DFT results

r²SCANh gives Li5TiN3 (space group Imm2) a calculated band-gap energy of 3.83 eV.

r²SCAN+D4 predicts that ThSi2N2 (space group P-3m1) has a shear modulus of 72 GPa and a Young's modulus E of 187 GPa.

DFT-r2SCAN gives the (01-15) facet of strontium aluminum thorium oxide (SrAl2ThO6) (space group R32) a VBM depth below vacuum of 5.85 eV.

DFT-r2SCAN gives the (110) facet of sodium aluminum selenide (NaAlSe2) (space group I4/mcm) (another cut) (remark: may be polar) a surface formation energy of 0.95 J/m^2.

DFT-r2SCAN gives indium tungsten nitride (In18WN20) (space group P21/m) a shear modulus of 51 GPa and a Young's modulus E of 135 GPa.

DFT-r2SCAN gives barium lead oxide (Ba3PbO) (space group Imma) a volume per atom of 33.1 Å³/atom. Experiment gives Ba3PbO (Pm-3m) a volume of 32.54 Å³/atom (diffraction).

r²SCAN+rVV10 predicts that TlBa4Ti2Ta3O16 (space group P4/mmm) has a ρ of 7.39 g/cm3, a ΔE vs. competing phases of 23 meV/atom and a cohesive energy (E_coh) of 6.75 eV/atom.

r²SCAN+rVV10 gives KBi2 intermetallic (space group Cmcm) an enthalpy of formation of -0.23 eV/atom.